First-principles data

[DFT (PBE)] La2YLuO6 (space group P3m1), at p = 1.5 GPa: unit-cell parameter a = 3.785 Å, c-axis lattice parameter = 11.86 Å, mass per unit volume = 7.200 g/cc, average distance from each atom to its closest neighbor = 2.330 Å, minimum first-shell coordination distance d_min of Lu = 2.194 Å, longest Lu–neighbour distance in the first coordination sphere = 2.236 Å
[PET-OMat-S (machine-learned potential)] CsCu2Br3 (space group Cmcm) (remark: without LO-TO splitting): highest optical phonon frequency at Γ = 170 cm^-1
[PET-OMat-S (machine-learned potential)] ZrNbCN (space group P4/mmm), (001) in-plane biaxial strain of +3.6%, no out-of-plane cell relaxation: lowest optical-branch frequency at the BZ center (negative for an imaginary mode) = 175.5 cm^-1
[r2SCAN+rVV10] GaAlBi2 (space group P-4m2) (remark: doubtful): VRH shear modulus G = 20.87 GPa, polycrystalline Young's modulus (Hill) = 54.32 GPa, elastic stiffness coefficient c11 = 78.02 GPa, elastic stiffness coefficient c12 = 22.59 GPa, elastic stiffness coefficient c13 = 35.93 GPa, elastic stiffness coefficient c33 = 65.49 GPa
[PBE+D3(BJ)] LiCuBr2 (space group P-4m2), +0.75% biaxial strain parallel to (001): static dielectric constant ε_0 = 6.0
[DFT (PBEsol)] L10 NiCo: mass per unit volume = 9.413 g/cc, average distance from each atom to its closest neighbor = 2.422 Å, unit-cell parameter a = 2.422 Å, c-axis lattice parameter = 3.536 Å, average distance from the Co site to its 12 nearest neighbors = 2.449 Å
[GFN1-xTB (tight binding)] wurtzite indium nitride: VRH shear modulus G = 28.55 GPa, polycrystalline Young's modulus (Hill) = 76.22 GPa, elastic stiffness coefficient c11 = 118.8 GPa, elastic stiffness coefficient c12 = 57.00 GPa, elastic stiffness coefficient c13 = 52.35 GPa, elastic stiffness coefficient c33 = 131.1 GPa [lab value: C12 104 GPa (298 K); InN (P63mc): C11 225 GPa (film, grazing-incidence inelastic x-ray scattering), C13 108 GPa (film, grazing-incidence inelastic x-ray scattering), C33 265 GPa (film, grazing-incidence inelastic x-ray scattering)]
[GW (G₀W₀@PBE)] Li2SrSnS4 (space group I-42m): calculated band-gap energy = 3.94 eV [lab value: band gap 3.1 eV (powder, optical absorption edge)]
[PET-MAD-S 1.6 (machine-learned potential)] Mg2TiSiO6 (space group R3), -1.6% biaxial strain parallel to (10-10): energy relative to the unstrained structure = 5.447 meV atom⁻¹, mean biaxial stress (tension positive) = -5.984 GPa
[DFT-LDA] beta-Nb2N (space group P-31m), -1.2% biaxial strain in the (0001) plane: density of states within about 0.2 eV of the Fermi energy = 0.374 states/eV per atom
[DFT (PBEsol)] Pb2MgSSe2 (space group Immm), +2% biaxial strain parallel to (010): energy relative to the unstrained structure = 8.957 meV atom⁻¹, mean biaxial stress (tension positive) = 2.752 GPa
[DFT (PBE)] PbCaZrTiO6 (space group F-43m) (remark: doubtful): harmonic mean of the directional hole effective masses = 1.512 mₑ
[MACE-MPA-0 (machine-learned potential)] Al4WC5 (space group R-3m): elastic stiffness coefficient c11 = 288.9 GPa, elastic stiffness coefficient c12 = 192.1 GPa, elastic stiffness coefficient c13 = 114.6 GPa, elastic stiffness coefficient c33 = 303.1 GPa, elastic stiffness coefficient c44 = -79.79 GPa
[PBE+U] VBiO2F2 (space group C2/c): unit-cell parameter a = 12.18 Å, lattice parameter b = 5.100 Å, c-axis lattice parameter = 5.809 Å, β angle of the conventional unit cell = 103.3 degrees
[PET-MAD-S 1.6 (machine-learned potential)] CdHgS2 (space group R3m) (remark: without LO-TO splitting): highest optical phonon frequency at Γ = 289 cm^-1
[DFT (PBE)] lead scandium tantalate (space group P4/mmm) (remark: doubtful): effective mass of electrons = 0.46 mₑ
[MACE-MPA-0+D3(BJ) (machine-learned potential)] InGaP2 (space group P3m1) (remark: without LO-TO splitting): highest optical phonon frequency at Γ = 365 cm^-1 [lab value: InGaP2 (alloy, F-43m): highest zone-centre phonon 372 cm⁻¹ (infrared transmission)]
[r2SCAN+SOC] TiZrGe (space group Cmcm), +2.4% biaxial strain parallel to (001) (remark: doubtful): electronic density of states at the Fermi level N(E_F) = 1.205 states/eV per atom
[DFT (PBE)] SnGe3O8 (space group C2/m): E_f = -1.58 eV atom⁻¹
[DFT (PBEsol)] NbTi3Si2Ge2 (space group Pmmm), +1.5% strain applied along the [010] axis: longest Si–neighbour distance in the first coordination sphere = 2.947 Å, mean lateral strain ε_lat = -0.309 %
[r2SCAN meta-GGA] WReO6 (space group P4/mmm), +1.5% biaxial strain parallel to (001): density of states within about 0.2 eV of the Fermi energy = 0.176 states/eV per atom
[LAK] Ag2Ta8O21 (space group C2/m) (remark: doubtful): effective mass of electrons = 1.87 mₑ
[DFT (PBEsol)] Ba3GeO4 (space group Pm-3m): elastic stiffness coefficient c44 = 33.77 GPa
[PBE+D3(BJ)] H2Sb2HfO6 (space group P-3m1), at 1.5 GPa: unit-cell parameter a = 5.964 Å, c-axis lattice parameter = 5.026 Å, mass per unit volume = 5.577 g/cc, average distance from each atom to its closest neighbor = 1.827 Å, minimum first-shell coordination distance d_min of Hf = 2.051 Å, longest Hf–neighbour distance in the first coordination sphere = 2.051 Å
[DFT-LDA] NbMo (space group Pm-3m): density of states within about 0.4 eV of the Fermi energy = 0.656 states/eV per atom, relative energy vs. Cmmm ordering = -38.94 meV atom⁻¹
[EAM (force field)] CoPdCu (space group P-3m1), -1.5% biaxial strain parallel to (0001): V/N = 12.6 A^3/atom
[SevenNet-l3i5+D3(BJ) (machine-learned potential)] Ga2PAs (space group P-4m2): elastic stiffness coefficient c44 = 45.59 GPa, ν_VRH = 0.292, empirically estimated Vickers hardness = 5.216 GPa, longitudinal sound speed in the polycrystalline material = 4.971 km s⁻¹, polycrystalline transverse sound velocity = 2.692 km s⁻¹, Debye temperature Θ_D from the average sound velocity = 322.3 K
[PW91] Ag5InSnSb (space group Pmm2), +1.5% biaxial strain parallel to (001): density of states within about 0.2 eV of the Fermi energy = 0.321 states/eV per atom, energy relative to the unstrained structure = 1.226 meV atom⁻¹, mean biaxial stress (tension positive) = 0.761 GPa
[HSE06@PBE] B2 potassium iodide, +2.4% biaxial strain parallel to (110): calculated direct band gap = 4.550 eV [lab value: unstrained KI (rocksalt, Fm-3m): band gap 6.0 eV]
[HSE06 hybrid DFT] CrBr2 (space group P42/mnm): magnetic moment = 1.33 μB/atom
[r2SCAN+rVV10] Pt2Pd2GeSi3 (space group Pm) (remark: doubtful: it includes the strain energy of another functional's geometry): E_f = -0.56 eV atom⁻¹
[r2SCAN meta-GGA] Ta2NbW3 (space group Cmmm), +1% biaxial strain parallel to (001): longest Ta–neighbour distance in the first coordination sphere = 2.836 Å, out-of-plane strain ε_⊥ for the (001) orientation = -1.034 %